C5H5CuN6O (P21/c): calculated and measured properties

### Volume
| source | value | notes |
|---|---|---|
| r2SCAN+rVV10 | 9.98 Å³/atom | calculated |
| measured | 10.86 Å³/atom | 298 K, diffraction |